## BiYCd2O4Br2 (Pm)
PBEsol results
density ρ: 5.894 g cm⁻³
mean nearest-neighbour distance: 2.274 Å
lattice constant a: 6.579 Å
b: 4.180 Å
lattice constant c: 7.651 Å
angle β between the conventional lattice vectors a and c: 91.80 degrees

## Ge3Si (R3m), Sb substituting for Ge (next to 4 Ge), 1 in 48
PBE results
lattice constant a: 4.027 Å
lattice constant c: 19.79 Å
mean dopant-site bond length (CN = 4): 2.659 Å
volumetric strain based on volume per atom: 1.373 %

## SnGeO4 (Cmmm), V substituting for Ge, 1 in 4
PBEsol results
M_tot per cell: 1 μ_B
largest single-site spin moment (m_max): 0.944 μ_B

## YZrCl2 (yttrium zirconium chloride) (R3m), 2D slab, 1 layer
LDA results
formation energy from the elements: -1.53 eV per atom

## KCsHI (P4mm), Se_I defect, 1 in 8
LDA results
calculated largest energy gap near the Fermi level: 2.851 eV
calculated energy of the lowest unoccupied state relative to the highest occupied state: 0.000 eV

## Ti3B2Si (P6_3/mmc)
LDA results
near-Fermi-level density of states (DOS, window half-width ≈ 0.4 eV): 0.587 states/eV per atom

## InP (P63/mmc), (10-10) surface, 6.7 Å film
PBE results
mean nearest-neighbour distance: 2.742 Å
extent of the slab's atomic coordinates along the surface normal: 5.563 Å
smallest interatomic separation: 2.740 Å

## Al6AsP2Sb3 (Cm), (010)-oriented surface, 18.6 Å film
PBE0@PBE results
calculated direct gap E_g,dir: 2.168 eV

## InAl2N3 (Cmc21), neutral N vacancy (next to 3 Al and 1 In), 24-atom cell
r2SCAN results
calculated largest energy gap near the Fermi level: 1.763 eV
calculated energy of the lowest unoccupied state relative to the highest occupied state: 0.000 eV

## Hf2CSi (Pmn2_1), (100)-oriented surface, 9.6 Å film
PBEsol results
near-Fermi-level density of states (DOS, window half-width ≈ 0.2 eV): 0.395 states/eV per atom

## Sc (Fm-3m)
PBEsol results
average volume per atom: 23.6 Å³ per atom
observed: volume = 23.41 Å³/atom (diffraction)

## Mg-Sc-Ag compound MgSc3Ag4 (Im-3m)
PBE results
density ρ: 6.137 g cm⁻³
mean nearest-neighbour distance: 2.961 Å
lattice constant a: 6.837 Å
Sc–neighbour distance averaged over the 8 closest atoms: 2.961 Å
Mg–neighbour distance averaged over the 8 closest atoms: 2.961 Å